DFT results

## Mo2 N3 Zr1 in P4/mmm
PET-OMat-S (machine-learned potential) results
remark: without LO-TO splitting
maximum zone-center phonon frequency (no LO-TO splitting): 611 cm⁻¹

## C1 Ti1 W1 in I4<sub>1</sub>md
HSE06 results
N(E) within ~0.4 eV of E<sub>F</sub>: 0.294 states/eV per atom

## La2CoGa in R3m
PET-OMat-S (machine-learned potential) results
cell volume per atom: 25.9 Å^3/atom

## WRu3Si4 in R3
SevenNet-l3i5 (machine-learned potential) results
G<sub>Hill</sub>: 61.63 GPa
isotropic Young's modulus in the Voigt–Reuss–Hill (VRH) scheme: 165.2 GPa
C11: 283.5 GPa
C12: 154.2 GPa
C13: 99.21 GPa
C33: 280.6 GPa

## Cu1 Ga1 Se1 Te1 in Cc
SCAN+rVV10 results
calculated bandgap energy: 0.43 eV
observed: Cu1 Ga1 Se1 Te1 (I-42d): band gap 1.5 eV (film, optical transmittance and reflectance)

## As2 Ba1 in P2<sub>1</sub>/m
SCAN results
remark: doubtful: it includes the strain energy of another functional's geometry
enthalpy of formation: -0.92 eV per atom

## GaNbO4 in C2/m, -0.75% biaxial strain in the (001) plane
PBEsol results
lowest zone-centre optic mode frequency (negative when imaginary): 110.3 cm⁻¹
average ε<sub>∞</sub>: 4.558
directionally averaged long-wavelength refractive index: 2.135

## Au2 Ca1 Si2 in I4/mmm
r²SCAN results
enthalpy of formation: -0.51 eV per atom

## Cu2 Mg1 S1 Se3 Sn1 in Cm, on the lattice of Cu2CdSnSSe3
vdW-DF results
remark: doubtful: the gap is so narrow that the bands may be crossed or inverted
calculated minimum direct band gap: 0.118 eV

## Cd1 Cs1 Li1 O2 in P3m1
r²SCAN results
enthalpy of formation: -1.38 eV per atom

## Ag1 As1 Ba4 in P2/m
HSE06+D3(BJ) results
enthalpy of formation: -0.47 eV per atom

## Mg3 Se1 Te2 in Immm
r²SCAN+D3(BJ) results
remark: doubtful
total (electronic + ionic) dielectric constant: 26.3

## Ag1 In1 Sr1 in C2/m
PBEsol results
polycrystalline P-wave velocity: 3.276 km/s
transverse wave speed c<sub>T</sub> in a polycrystalline solid: 1.653 km/s
θ<sub>D</sub> from the mean sound velocity: 184.9 K

## C1 Fe1 Se2 Ta1 in P3m1
rVV10 results
remark: without LO-TO splitting
maximum zone-center phonon frequency (no LO-TO splitting): 591 cm⁻¹

## wurtzite BeO, +2% uniaxial strain along [1-100]
GW (G0W0@HSE06) results
calculated bandgap energy: 11.04 eV
observed: unstrained BeO (wurtzite, P63mc): band gap 10.63 eV (77 K, direct)

## Pd3 W1 in I4/mmm, at 10 GPa
HSE06 results
remark: without LO-TO splitting
maximum zone-center phonon frequency (no LO-TO splitting): 250 cm⁻¹

## WC-type ZrS, -2% biaxial strain in the (10-10) plane
r²SCAN results
lowest zone-centre optic mode frequency (negative when imaginary): 325.5 cm⁻¹

## Al1 Ga2 P2 Sb1 in P3m1, at 6 GPa
HSE06 results
calculated minimum direct band gap: 0.755 eV

## Ba2 Ir1 O4 in I4/mmm, +0.5% biaxial strain in the (110) plane
r²SCAN results
lowest zone-centre optic mode frequency (negative when imaginary): 93.35 cm⁻¹

## ordered Ge<sub>0.75</sub>Sn<sub>0.25</sub> in P-6m2
optB86b-vdW results
remark: doubtful: it includes the strain energy of another functional's geometry
enthalpy of formation: 0.05 eV per atom

## cubic TiS2 in Fd-3m, +4.5% shear strain between [110] and [001]
HSE06 results
calculated bandgap energy: 0.00 eV
observed: unstrained TiS2 (CdI2 type, P-3m1): band gap 0.3 eV (single crystal)

## V9Ti2Re in Cmmm, +2% biaxial strain in the (010) plane
PBEsol results
N(E) within ~0.4 eV of E<sub>F</sub>: 1.505 states/eV per atom
total energy per atom referenced to zero strain: 6.803 meV per atom
average in-plane stress (σ<sub>xx</sub> + σ<sub>yy</sub>)/2 (tensile > 0): 3.672 GPa

## C6 Hf1 Si2 Ti3 in P3m1, -1.5% biaxial strain in the (0001) plane
r²SCAN results
strain along the (0001) plane normal: 1.078 %

## O12 W1 Y6 in R-3
PBEsol results
enthalpy of formation: -3.43 eV per atom
observed: formation enthalpy -6694 kJ/mol